DFT results

A (11$\bar{2}$0)-oriented surface of C$_2$TiW in R$\bar{3}$m (9.1 Å film) was studied in PBE, where its electron work function equals 4.2 eV. A (10$\bar{1}$0)-oriented surface of HfN$_3$Zr$_2$ in P$\bar{3}$m1 (8.3 Å film) was studied in WC, where its electron work function equals 3.4 eV. As measured, the (111) surface of Ag (Fm-3m) has a work function of 4.46 eV (single crystal, (111) face). A (111)-oriented surface of Ag (metallic silver) in Fm$\bar{3}$m (9.4 Å film) was studied in PBE+D3, where its electron work function equals 4.5 eV. Within r2SCAN, the (100) surface of TiAl2 in Cmmm (7.9 Å film) is found to have an electron work function of 4.2 eV. Within PBE, substitutional Sb on the Te site (Sb$_\text{Te}$) in a sheet of SeTeTi (1 in 12) (remark: doubtful) is found to have an electron work function of 4.8 eV. Substitutional Bi on the Pb site (Bi$_\text{Pb}$) in a sheet of PbI$_2$ (plumbous iodide) (1 in 12) was studied in PBEsol, where its electron work function equals 4.0 eV. A (11$\bar{2}$0)-oriented surface of CdPb in P$\bar{6}$m2 (5.1 Å film) was studied in PBEsol, where its electron work function equals 3.8 eV. Within PBEsol, a (11$\bar{2}$0)-oriented surface of Mo$_6$W in R$\bar{3}$ (11.7 Å film) is found to have an electron work function of 4.3 eV. In the lab, ZrAl3 (phase not stated) shows a work function of 3.31 eV (1400 K, approximate). A (100)-oriented surface of D023 zirconium trialuminide in I4/mmm (4.0 Å film) was studied in PBE, where its electron work function equals 3.6 eV. In the lab, the (110) surface of Au (Fm-3m) shows a work function of 5.28 eV (fcc, (110) 1x2 reconstructed, (110) face, UPS secondary electron cut-off). Within r2SCAN, a (110)-oriented surface of Au (gold) in Fm$\bar{3}$m (11.4 Å film) is found to have an electron work function of 5.0 eV. Within LDA, a (010)-oriented surface of NiPdSi$_2$ in Pmn2$_1$ (16.1 Å film) is found to have an electron work function of 5.0 eV. As measured, the (001) surface of Al (Fm-3m) has a work function of 4.41 eV (fcc, (001) face). A (001)-oriented surface of fcc aluminium (4.0 Å film) was studied in PBEsol, where its electron work function equals 4.5 eV. A (001)-oriented film of GeSi$_5$Ta$_3$ (about 13 Å thick ({0001} on the underlying hexagonal axes), with Sn for the outermost Si) was studied in PBEsol, where its electron work function equals 4.2 eV. Within PBE, a (10$\bar{1}$0)-oriented surface of BiPd in P6$_3$/mmc (14.7 Å film) is found to have an electron work function of 4.2 eV. A (001)-oriented surface of rock-salt yttrium monobismuthide (15.8 Å film) was studied in r2SCAN+rVV10, where its electron work function equals 4.0 eV. Within PBEsol, the (010) surface of BaN2 in C2/c (6.5 Å film) is found to have an electron work function of 2.0 eV. A (010)-oriented surface of In$_2$Ni$_3$Sb$_2$ in Cm (8.1 Å film) was studied in LDA, where its electron work function equals 4.6 eV. The (11-20) surface of VTaC2 in R-3m (4.6 Å film) was studied in PBE, where its electron work function equals 4.2 eV. Within PBE, the (110) surface of HfTiSi4 in F222 (4.3 Å film) is found to have an electron work function of 3.6 eV. Within AM05, a (100)-oriented surface of CoCu in C2/m (8.1 Å film) is found to have an electron work function of 4.8 eV. A (001)-oriented surface of Ge$_2$MnNi$_2$ in Cmcm (9.9 Å film) was studied in PBEsol, where its electron work function equals 4.8 eV. A (111)-oriented surface of Fe$_3$Si (triiron silicide) in Pm$\bar{3}$m (6.2 Å film) was studied in PBE, where its electron work function equals 4.8 eV. Within PBE, a (100)-oriented surface of N$_2$TaW in Imm2 (8.8 Å film) is found to have an electron work function of 4.4 eV. Within PBE, the (11-20) surface of Ge3C in R3m (7.3 Å film) is found to have an electron work function of 4.1 eV.